With r2SCAN+rVV10, we obtain for tetragonal Ag₄Ca₃F₁₈Li₂Mg₃ (P4/mmm) a bulk modulus K of 87 GPa. With r²SCAN, we obtain for tetragonal CoIr₄ (I4/m) a rigidity modulus of 200 GPa and a modulus of elasticity in tension of 499 GPa. With band alignment in G0W0 (on r2SCAN's bands), we obtain for the (001) surface of K4Ba8SbAs3O4 (Pm) an IP (G0W0) of 2.64 eV and an electron affinity from one-shot GW of 0.52 eV. Calculations on a (1 0 1̄)-oriented monoclinic ordered Hg₀.₅Cd₀.₂₅Zn₀.₂₅S surface (Cm) with r²SCAN yield a surface energy σ of 0.4 J m⁻². Calculations on cubic GaLiMg₆Te₈ (F4̄3m) with r2SCAN+rVV10 yield a magnetic moment of 0.0 μB/atom. With BEEF-vdW, we obtain for H in an interstitial position in cubic Mg₃Sc (I4̄3m) a M_tot(host cell + one H atom) − M_tot(host cell) of 0.00 Bohr magnetons. Calculations on Ca3MgCdO5 (Cm) with r2SCAN, without spin-orbit coupling, averaged at 300 K, over all directions yield a ⟨m_h*⟩ of 2.10 m_0. Calculations on a (1 1 4)-oriented tetragonal As₂Cd₃GeS₂ surface (P4̄m2) with r²SCAN yield a surface energy σ of 0.4 J m⁻². Calculations on a (1 1 1)-oriented orthorhombic Bi₁₄Rh₃ surface (Fddd) with r2SCAN+rVV10 (remark: perhaps lowered by a distortion) yield a surface energy σ of 0.4 J m⁻². With r²SCAN, we obtain for orthorhombic S₃ScU (Cmcm) a rigidity modulus of 47 GPa and a modulus of elasticity in tension of 119 GPa. With r²SCAN, we obtain for tetragonal FeMnNi₄Rh₂ (P4/mmm) a magnetic moment of 1.4 μB/atom. Calculations on rhombohedral Ge₄Pd₅ (R3̄) with r²SCAN yield an enthalpy of formation of -0.3 eV per atom. Calculations on a (101̄0)-oriented hexagonal N₄NbSc₃ surface (P6₃/mmc) with r²SCAN yield a vacuum work function of 2.8 eV. With r²SCAN, we obtain for monoclinic Ge₂HfO₆ (C2/c) a density of 5.52 g/cm3, a decomposition energy (negative if stable) of 72 meV/atom and a cohesive energy of 5.87 eV per atom. With r²SCAN, we obtain for tetragonal Ag₂Ba₄SeSi (P4/mmm) a density of 5.54 g/cm3, a decomposition energy (negative if stable) of 129 meV/atom, a cohesive energy of 3.38 eV per atom and a DOS at the Fermi level of 0.05 per eV per atom. With r²SCAN, we obtain for orthorhombic Na₂O₁₃Si₆ (Aea2) a bulk modulus K of 47 GPa. With r²SCAN, we obtain for monoclinic O₁₃Ta₂V₄ (C2/m) a magnetic moment of 0.2 μB/atom. Calculations on monoclinic AgRh₃Sn₂ (C2/m) with r²SCAN yield a magnetic moment of 0.0 μB/atom. Calculations on monoclinic ordered ZnSnAs₀.₅P₁.₅ (C2) with r2SCANh yield a calculated band-gap energy of 1.5 eV. With r²SCAN, we obtain for Ta3Ni7Te2 (P-4m2) a bulk modulus K of 50 GPa. Calculations on Hf2N2Te (P-3m1) with r2SCAN+rVV10 yield a magnetic moment of 0.0 μB/atom. With derived from a search for surface states (r2SCAN), we obtain for orthorhombic AlCNSi (Pmn2₁) (remark: may differ on a face or cut of like energy) a bulk bandgap retention at the surface with a semilocal functional of 100 %. Calculations on a (1 7 0)-oriented orthorhombic B₃TaTi surface (Cmcm) with r²SCAN yield a surface energy σ of 3.3 J m⁻². Calculations on a (0 0 1)-oriented monoclinic As₄C₆Zr₉ surface (C2/m) with r²SCAN yield a vacuum work function of 5.5 eV. With r2SCAN+rVV10, we obtain for rhombohedral S₁₀Se₆SiZn₁₅ (R3m) a density of 4.51 g/cm3, a decomposition energy (negative if stable) of 81 meV/atom and a cohesive energy of 3.22 eV per atom. With r²SCAN, we obtain for the (112) surface of FeCoB (P4/mbm) a surface energy σ of 2.6 J m⁻². With r2SCAN+rVV10, we obtain for rhombohedral Bi₉Lu₆PbTe₂₄ (R3m) a density of 7.57 g/cm3, a decomposition energy (negative if stable) of 31 meV/atom, a cohesive energy of 3.57 eV per atom and a DOS at the Fermi level of 0.22 per eV per atom. With HSE, we obtain for orthorhombic As₂Ba₂Cd (Pmmn) a calculated direct gap E_g^dir of 0.99 eV. Calculations on monoclinic ordered Cs₀.₅Rb₀.₅SnI₃ (P2₁/m) with r2SCAN+rVV10 yield a calculated direct gap E_g^dir of 0.93 eV. Experiment gives Cs0.5Rb0.5SnI3 (alloy, Pnma) a band gap of 1.5 eV (film, photoluminescence peak). Calculations on orthorhombic MnO₄Ti (Cmmm) with r2SCANh yield a magnetic moment of 0.0 μB/atom. Calculations on the (001) surface of Ba4Pd2ZrO8 (Immm) (slab: large) with the study of adsorption in HSE06 (starting from r2SCAN's structures) yield an E_ads of CO (HSE06) of -0.67 eV. Calculations on BiP7 (P213) with HSE yield a calculated direct gap E_g^dir of 2.17 eV, a calculated E_g (with SOC) of 1.85 eV and a density of 2.79 g/cm3.